First-principles data

Q: What does DFT (LDA) give for P substituting for C (PC) in trigonal CHf3N2 (space group P-3m1) (1 in 4)?
A: The cell length a is 3.230 Å, the unit-cell parameter c is 7.861 Å, the mean dopant-site bond length (CN = 6) is 2.403 Å and the relative change in mean atomic volume is 3.489 %.

Q: What does DFT (PBEsol) give for As substituting for O (AsO) (next to 2 Ti) in tetragonal O8SiTi3 (space group P-4m2) (1 in 16)?
A: The cell length a is 5.754 Å, the unit-cell parameter c is 8.430 Å, the mean dopant-site bond length (CN = 2) is 2.388 Å and the relative change in mean atomic volume is 4.033 %.

Q: What does DFT (PBEsol) give for Bi substituting for Ti in rutile TiO2 (space group P42/mnm) (1 in 8)?
A: The cell length a is 4.662 Å, the unit-cell parameter c is 3.018 Å, the mean dopant-site bond length (CN = 6) is 2.179 Å and the relative change in mean atomic volume is 5.627 %.

Task: estimate the DFT (PBEsol) result for C substituting for N (site 2 of 5) in YSc3AlN5 (space group Imm2) (20% C).
Answer: cell length a 3.181 Å, b lattice parameter 4.500 Å, unit-cell parameter c 16.12 Å, mean dopant-site bond length (CN = 6) 2.313 Å and relative change in mean atomic volume 1.508 %

Q: What does DFT (PBE) give for trigonal AuInPd3Sn (space group P3m1)?
A: The cell length a is 4.620 Å and the unit-cell parameter c is 5.720 Å.

Q: What does DFT (PBEsol) give for Ti2SnN3Br (space group P4/mmm)?
A: The cell length a is 3.057 Å, the unit-cell parameter c is 9.690 Å, the ρ is 6.167 g cm⁻³, the mean nearest-neighbour distance is 2.208 Å and the separation of the closest pair of atoms is 2.162 Å.

Task: estimate the DFT (PBEsol) result for a thin (10-10)-oriented layer of PtTe2 (about 14 Å thick).
Answer: cell length a 4.037 Å, b lattice parameter 5.121 Å, mean nearest-neighbour distance 2.651 Å and geometric thickness (center to center of the outermost atoms) 12.55 Å

Q: What does DFT (PBE) give for Ge substituting for Si (GeSi) in FeB-type SiTi (12.5% Ge)?
A: The cell length a is 6.558 Å, the b lattice parameter is 3.666 Å, the unit-cell parameter c is 5.026 Å, the mean dopant-site bond length (CN = 9) is 2.623 Å and the relative change in mean atomic volume is 1.040 %.

Q: What does DFT (PBE) give for tetragonal GaH2LiNa (space group I4mm)?
A: The cell length a is 3.012 Å, the unit-cell parameter c is 14.36 Å, the ρ is 2.592 g cm⁻³, the mean nearest-neighbour distance is 1.896 Å and the separation of the closest pair of atoms is 1.794 Å.

Task: estimate the DFT (PBEsol) result for Sb substituting for Si (SbSi) (3-fold site) in rhombohedral CGeSi2 (space group R3m) (25% Sb).
Answer: cell length a 3.689 Å, unit-cell parameter c 17.61 Å, mean dopant-site bond length (CN = 3) 2.230 Å and relative change in mean atomic volume 18.04 %

Task: estimate the DFT (PBEsol) result for cubic CaPt4Sc (space group F-43m).
Answer: cell length a 7.511 Å

Task: estimate the DFT (PBE) result for Sn substituting for Ga (SnGa) in rhombohedral GaO3Sc (space group R3c) (1 in 8).
Answer: cell length a 5.275 Å, unit-cell parameter c 14.19 Å, mean dopant-site bond length (CN = 6) 2.220 Å and relative change in mean atomic volume 3.371 %

Task: estimate the DFT (r2SCAN) result for As substituting for O (AsO) (next to 3 Cd and 1 Zn) in hexagonal CdO3Zn2 (space group P6_3mc) (1 in 18).
Answer: cell length a 3.341 Å, unit-cell parameter c 16.99 Å, mean dopant-site bond length (CN = 4) 2.499 Å and relative change in mean atomic volume 2.964 %

Q: What does DFT (PBE) give for trigonal CHf2N2Zr (space group P-3m1)?
A: The cell length a is 3.254 Å, the unit-cell parameter c is 7.960 Å, the ρ is 11.11 g cm⁻³, the mean nearest-neighbour distance is 2.297 Å and the separation of the closest pair of atoms is 2.291 Å.

Q: What does DFT (PBEsol) give for orthorhombic Co5Fe3 (space group Amm2)?
A: The cell length a is 4.095 Å, the b lattice parameter is 4.907 Å, the unit-cell parameter c is 8.524 Å, the ρ is 8.963 g cm⁻³, the mean nearest-neighbour distance is 2.435 Å and the average nearest-neighbor distance around Co (CN = 12) is 2.473 Å.

Task: estimate the DFT (r2SCAN) result for Bi substituting for S (BiS) (site 1 of 4) in monoclinic HgMg4S4Se2Zn (space group Cm) (1 in 8).
Answer: cell length a 21.49 Å, b lattice parameter 4.169 Å, unit-cell parameter c 6.640 Å, mean dopant-site bond length (CN = 4) 2.753 Å and relative change in mean atomic volume 4.164 %

Task: estimate the DFT (PBE) result for trigonal BInP2 (space group P3m1).
Answer: cell length a 3.651 Å, unit-cell parameter c 6.352 Å, ρ 4.247 g cm⁻³, mean nearest-neighbour distance 2.141 Å and separation of the closest pair of atoms 1.960 Å

Q: What does DFT (PBE) give for Bi substituting for Sn (BiSn) in a sheet of MgSnTe4Ti (1 in 4)?
A: The cell length a is 4.160 Å, the geometric thickness (center to center of the outermost atoms) is 11.02 Å, the mean dopant-site bond length (CN = 3) is 2.993 Å and the change in the in-plane area per atom is 2.488 %.

Task: estimate the DFT (r2SCAN) result for rhombohedral Li2NbO6Ta (space group R3).
Answer: cell length a 5.136 Å and unit-cell parameter c 13.84 Å

Task: estimate the DFT (PBEsol) result for Si substituting for P (SiP) in tetragonal AlO4P (space group I-4) (1 in 5).
Answer: cell length a 5.138 Å, unit-cell parameter c 7.524 Å, mean dopant-site bond length (CN = 4) 1.618 Å and relative change in mean atomic volume 4.928 %

Task: estimate the DFT (PBE) result for N substituting for O (NO) (site 4 of 5) in rhombohedral Mg2O5Zn3 (space group R3m) (20% N).
Answer: cell length a 3.262 Å, unit-cell parameter c 40.79 Å, mean dopant-site bond length (CN = 4) 2.040 Å and relative change in mean atomic volume 1.742 %

Q: What does DFT (PBEsol) give for a thin (100)-oriented layer of MoW4 (about 13 Å thick ({211} on the underlying cubic axes))?
A: The cell length a is 2.723 Å, the b lattice parameter is 4.459 Å, the mean nearest-neighbour distance is 2.622 Å and the geometric thickness (center to center of the outermost atoms) is 11.20 Å.

Q: What does rev-vdW-DF2 give for rhombohedral GeMgO6Si2 (space group R3)?
A: The cell length a is 4.732 Å, the unit-cell parameter c is 18.05 Å, the ρ is 3.545 g cm⁻³, the mean nearest-neighbour distance is 1.819 Å and the average spacing between neighboring layers is 6.016 Å.

Q: What does DFT (PBEsol) give for Mn substituting for Co (MnCo) in cubic Co4MoW (space group F-43m) (25% Mn)?
A: The cell length a is 6.566 Å, the mean dopant-site bond length (CN = 6) is 2.310 Å and the relative change in mean atomic volume is 1.679 %.

As measured, CoO2Pd (R-3m) has a = 2.83, c = 17.743 Å (delafossite).
Task: estimate the DFT (LDA) result for delafossite CoO2Pd.
Answer: cell length a 2.787 Å and unit-cell parameter c 17.49 Å

Experimentally, HfC (Fm-3m) has a = 4.64 Å (powder, X-ray diffraction).
Task: estimate the DFT (r2SCAN) result for rock-salt HfC (space group Fm-3m).
Answer: cell length a 4.634 Å

Experiment gives FeNi3 (Pm-3m) a = 3.552 Å (ordered Cu3Au type).
Q: What does DFT (PBE) give for L12 FeNi3?
A: The cell length a is 3.545 Å.

Task: estimate the DFT (PBEsol) result for Mg substituting for Ag (MgAg) in tetragonal AgSb3Ta2 (space group P-4m2) (1 in 4).
Answer: cell length a 3.835 Å, unit-cell parameter c 8.329 Å, mean dopant-site bond length (CN = 8) 2.827 Å and relative change in mean atomic volume 0.297 %

Task: estimate the DFT (PBEsol) result for Se substituting for P (SeP) (next to 3 Al and 1 Ga) in trigonal AlGaP2 (space group P3m1) (2.78% Se).
Answer: cell length a 3.858 Å, unit-cell parameter c 6.332 Å, mean dopant-site bond length (CN = 4) 2.519 Å and relative change in mean atomic volume 0.522 %

Task: estimate the PBE+D3(BJ) result for trigonal GaIn3SSe3 (space group P3m1) (under +3% of biaxial strain in the (0001) plane (on the ordered crystal's own axes)).
Answer: cell length a 4.036 Å and unit-cell parameter c 16.09 Å

Task: estimate the DFT (PBE) result for TaNb2CN2 (space group Immm).
Answer: cell length a 3.138 Å, b lattice parameter 4.439 Å and unit-cell parameter c 9.457 Å

Q: What does PBE+D3(BJ) give for Pb substituting for Al (next to 1 Al and 3 S) in Al2SeS (space group P-6m2) (1 in 16)?
A: The cell length a is 3.664 Å, the unit-cell parameter c is 15.72 Å, the mean dopant-site bond length (CN = 4) is 2.924 Å and the relative change in mean atomic volume is -0.276 %.